Task: estimate the r2SCAN meta-GGA result for chalcopyrite-type LiPN2.
Answer: volume 9.3 Å³ per atom
Measurements on it find a volume of 9.31 Å³/atom (diffraction).

Task: estimate the r²SCAN+rVV10 result for calcium hydride fluoride (CaHF) [P4_2/mmc, tetragonal].
Answer: volume 13.1 Å³ per atom